Crystal  Symmetry  Case  Theory  Computed Eg [eV]  experiment
Ti3Ni4  I4/mmm  -  DFT (r2SCAN)  0.00  -
C4N5S3  P-1  +2% uniaxial strain along [010], other dimensions held  HSE06+D3(BJ)  0.00  -
MgTaCo2  Fm-3m, #225  fixed MgZrCo2 cell  DFT (LDA)  0.00  -
GaN  R3m, #160  -  DFT (r2SCAN)  2.19  GaN (wurtzite, P63mc): band gap = 3.5 eV (300 K)
BeZnSiGeAs4  P1, #1  -  AK13  1.45  -
KHCl2  P21/m, #11  -  DD-RSH-CAM  9.17  -
AgIrRh4Ni2Al8  Imm2  -  DFT (r2SCAN)  0.00  -
Hg3Zn5S5Se3  P3m1  +1% biaxial strain in the (0001) plane  DFT (PBEsol)  0.00  -
C22H14N2  P21/c  at 1.5 GPa  HISS  2.89  -
GeSe2  I-42d, #122  -1.5% (110) biaxial strain  DFT (PBEsol)  1.31  unstrained GeSe2 (amorphous): optical gap = 2.1 eV (298 K)
CrSI  Pmmn, #59  -  HSE12  1.74  -
Mg3CdSn2S6  P4mm, #99  -  hybrid DFT (HSE06)  0.45  -
1T-Nb2CS2  -  under 0.5 GPa pressure  HSE06+D3(BJ)  0.00  Nb2CS2 (MXene) at ambient pressure: band gap = 0 eV (a metal, no gap)
PbHg2SSe2  Cmc21, #36  -  hybrid DFT (HSE06)  2.08  -
Y4CoNi3Sn2  Cm  -1.5% biaxial strain in the (010) plane, other dimensions held  DFT (r2SCAN)  0.00  -
C3NH5Cl  -  two-dimensional (2D) nanosheet  hybrid DFT (HSE06)  5.44  -
Hg2MgO3  Cmc21  -  hybrid DFT (HSE06)  0.87  -
Li3ScBi2  P-3m1, #164  fixed Li3YBi2 cell  r²SCAN-L  0.00  -
Pb2ZnSTe2  I4/mmm, #139  fixed Pb2CdSTe2 cell  DFT (r2SCAN)  0.41  -
Mn3Ge  Pm-3m  +4.5% shear strain between [001] and [110]  WC  0.00  unstrained Mn3Ge (phase not stated): band gap = 0 eV (a metal, no gap)
C10H6Cl2N2S2  P-1, #2  -  evGW0@r²SCAN  4.65  -
AgZnIn2  R-3m, #166  -  hybrid DFT (HSE06)  0.00  -
KRuO3  P21/c, #14  -  DFT (LDA)  0.00  -
CdAl2O4  P-42m  -  QSGW  6.11  -
Mg2InSbO6  R3, #146  [0001] axis strained uniaxially by +2%  LAK  3.12  -
Mg2Ge5ZnO8  P4mm, #99  under 2 GPa pressure  TASK  1.04  -
Hf4CoNi3Si4  Pmm2, #25  fixed V4CoNi3Si4 cell  HISS  0.00  -
BaSrMgS2I2  Cmmm  -  MVS  3.09  -
C6H10Se6  C2  at 6 GPa  r²SCAN+D4  0.94  -
wolframite-type GaTaO4  P2/c  +1% biaxial strain in the (001) plane  DFT (r2SCAN)  4.08  unstrained GaTaO4 (P2/c): band gap = 4.61 eV (powder, diffuse reflectance)
NaTaI6  C2/m, #12  +2% (010) biaxial strain  HSE06+D3  1.76  -
In2AlTeSe2  Cm, #8  -1% (001) biaxial strain  r²SCAN+D3(BJ)  1.37  -